NbWMo4 (Cmmm); r2SCAN (remark: without LO-TO splitting); highest-frequency Γ mode without LO–TO splitting 276 1/cm
Cs2ZnCl4 (I4/mmm); PBEsol (remark: without LO-TO splitting); highest-frequency Γ mode without LO–TO splitting 230 1/cm
chalcopyrite AgGaS2 (I-42d), uniaxial strain ∥ [001]: -1.5%; HSE06 (remark: without LO-TO splitting); highest-frequency Γ mode without LO–TO splitting 363 1/cm; vs experimental value: unstrained AgGaS2 (I-42d): highest zone-centre phonon 368 cm⁻¹ (a transverse E mode)
Ga4PAs2Sb (I-4), -3% [110] uniaxial strain, lateral dimensions fixed; GFN1-xTB (tight binding) (remark: without LO-TO splitting); highest-frequency Γ mode without LO–TO splitting 316 1/cm
α-TiPt, (001) in-plane biaxial strain of -1%; PBEsol (remark: without LO-TO splitting); highest-frequency Γ mode without LO–TO splitting 270 1/cm
AgAlO2 (P63/mmc), +2% biaxial strain in the (0001) plane; PBEsol (remark: without LO-TO splitting); highest-frequency Γ mode without LO–TO splitting 757 1/cm; vs experimental value: unstrained AgAlO2 (3-layer polytype, R-3m): highest zone-centre phonon 711 cm⁻¹ (powder, Raman)
MoRuNiAl (F-43m); r2SCAN (remark: without LO-TO splitting); highest-frequency Γ mode without LO–TO splitting 312 1/cm
ordered Ba0.5Ca0.5Se (P6_3/mmc); LDA (remark: without LO-TO splitting); highest-frequency Γ mode without LO–TO splitting 253 1/cm
ScAuO2 (R-3m); vdW-DF2 (remark: without LO-TO splitting); highest-frequency Γ mode without LO–TO splitting 597 1/cm
PtCoSi (P4/nmm); MACE-MPA-0 (machine-learned potential) (remark: without LO-TO splitting); highest-frequency Γ mode without LO–TO splitting 388 1/cm
SrCu2O2 (I4_1/amd), uniaxial strain ∥ [110]: +0.8%; r2SCAN (remark: without LO-TO splitting); highest-frequency Γ mode without LO–TO splitting 609 1/cm
Si (Ia-3); r2SCAN (remark: without LO-TO splitting); highest-frequency Γ mode without LO–TO splitting 457 1/cm; vs experimental value: Si (diamond, Fd-3m): highest zone-centre phonon 520.2 cm⁻¹ (single crystal, 298 K, Raman scattering)
Ga2AlBAs4 (P3m1); HSE06 (remark: without LO-TO splitting); highest-frequency Γ mode without LO–TO splitting 633 1/cm
Cu3Ni3Sn2 (Fmmm); PET-OMat-S (machine-learned potential) (remark: without LO-TO splitting); highest-frequency Γ mode without LO–TO splitting 240 1/cm
Pt3Sn2Pb (R32); PBEsol (remark: without LO-TO splitting); highest-frequency Γ mode without LO–TO splitting 185 1/cm
Ni3Cu (I4/mmm); HSE06 (remark: without LO-TO splitting); highest-frequency Γ mode without LO–TO splitting 263 1/cm
hexagonal-diamond Ge (P6_3/mmc), +2% [1-100] uniaxial strain, lateral dimensions fixed; Tersoff (force field) (remark: without LO-TO splitting); highest-frequency Γ mode without LO–TO splitting 325 1/cm; vs experimental value: unstrained Ge (4-layer polytype, P63/mmc): highest zone-centre phonon 299 cm⁻¹ (powder, Raman)
ZnGaAlS2O2 (C2); PBEsol (remark: without LO-TO splitting); highest-frequency Γ mode without LO–TO splitting 686 1/cm
Zn3CdSSeTe2 (Cm); PET-MAD-S 1.6 (machine-learned potential) (remark: without LO-TO splitting); highest-frequency Γ mode without LO–TO splitting 278 1/cm
Cd2Sn2SSe2Te (Pmm2); r2SCAN (remark: without LO-TO splitting); highest-frequency Γ mode without LO–TO splitting 200 1/cm
LaAgO3 (Ama2), lattice fixed to that of LaCuO3; PBEsol (remark: without LO-TO splitting); highest-frequency Γ mode without LO–TO splitting 671 1/cm
TaVMo2 (C2/m); HSE06 (remark: without LO-TO splitting); highest-frequency Γ mode without LO–TO splitting 279 1/cm
GeClI (Pnma), on the lattice of SnClI; rVV10 (remark: without LO-TO splitting); highest-frequency Γ mode without LO–TO splitting 267 1/cm
rhombohedral Al4C3 (R-3m), +2% biaxial strain in the (10-10) plane; r2SCAN (remark: without LO-TO splitting); highest-frequency Γ mode without LO–TO splitting 835 1/cm; vs experimental value: Al4C3 (R-3m): highest zone-centre phonon 864 cm⁻¹ (the highest of six Raman-active modes, at room temperature, by Raman spectroscopy, on a powder)